Simulation summary

| Compound | Space group | Case | observed | Method | Remark | Result |
|---|---|---|---|---|---|---|
| PtMo2Ti3 | P4/mmm | (110) facet, 4.4 Å thick layer | - | DFT-PBEsol | - | electron work function 4.4 eV |
| K3F2Br | Immm | - | - | HSE12 | - | CBM effective mass 0.47 m₀ |
| Ti2CuTe4 | I41/amd | point defect Ag_Cu, 1 in every 4 substituted | - | DFT-PBEsol | - | electronic density of states near the Fermi level (within about 0.4 eV) 0.693 states/eV per atom; spin polarisation of the electronic states near the Fermi level 20.96 %; total spin magnetic moment of the cell 2.327 Bohr magnetons; largest local magnetic moment (spin contribution) 0.315 Bohr magnetons |
| HgTl2Se2 | Pbam | (010) facet, 5.7 Å thick layer | - | r2SCAN+rVV10 | - | calculated bandgap 1.4 eV |
| K3SiF7 | P4/mbm | neutral point defect Va_F (3-fold site), 44-atom supercell | - | DFT (LDA) | - | total spin magnetic moment of the cell 0.999 Bohr magnetons; largest local magnetic moment (spin contribution) 0.200 Bohr magnetons |
| Zr8NO2 | - | (10-10) film, about 12 Å thick (on the ordered crystal's own axes), with C for the outermost O | - | HSEsol | - | calculated bandgap 0.0 eV |
| LaMg4Ca3 | P4/mmm | (110) facet, 13.8 Å thick layer | - | DFT-r2SCAN | - | electron work function 3.1 eV |
| Li2BiSbTe4 | P2/m | neutral F interstitial, 32-atom cell | - | DFT-HSE06 | - | calculated largest eigenvalue gap in the neighborhood of the Fermi level 1.297 eV; calculated HOMO-LUMO gap 0.000 eV |
| AuPd2Zr2 | Cmcm | (001) facet, 7.3 Å thick layer | - | DFT-r2SCAN | - | average nearest-neighbor distance ⟨d_NN⟩ 2.731 Å; slab thickness between the outermost nuclei 4.841 Å; shortest interatomic distance d_min 2.664 Å |
| epsilon-InSe | - | rhenium substituting for selenium (site 1 of 2), site fraction 1/16 | undoped InSe (P-6m2): band gap 1.31 eV (4 K, near-band-edge photoluminescence peak) | r2SCAN+rVV10 | - | calculated largest eigenvalue gap in the neighborhood of the Fermi level 0.535 eV; calculated HOMO-LUMO gap 0.535 eV |
| ZnCuPt2 | P4/mmm | point defect Al_Zn, 1 in every 8 substituted | - | DFT-HSE06 | doubtful: the average over energy may be far from the value at the Fermi level itself, and can even change the other way | electronic density of states near the Fermi level (within about 0.4 eV) 0.273 states/eV per atom |
| KNaTeBr6 | P312 | (11-20) surface, 7.3 Å film | - | HISS | - | calculated minimum direct band gap 3.290 eV |
| Ru2LaGeP | I4mm | neutral point defect La_i, 25-atom supercell | - | rev-vdW-DF2 | - | electronic density of states near the Fermi level (within about 0.4 eV) 0.409 states/eV per atom |
| CdCl2-type magnesium chloride | - | atomically thin sheet, 1L nanosheet | - | r2SCAN+D3(BJ) | - | ionization potential (IP) 8.6 eV |
| Ba3CaRh2O9 | P-3m1 | - | - | DFT-r2SCAN | - | electronic density of states near the Fermi level (within about 0.4 eV) 0.306 states/eV per atom; spin polarisation of the electronic states near the Fermi level -84.10 %; largest local magnetic moment (spin contribution) 0.985 Bohr magnetons |
| CrTiC2 | P63/mmc | point defect Si_C, 1 in every 16 substituted | - | DFT-PBEsol | - | electronic density of states near the Fermi level (within about 0.4 eV) 0.353 states/eV per atom |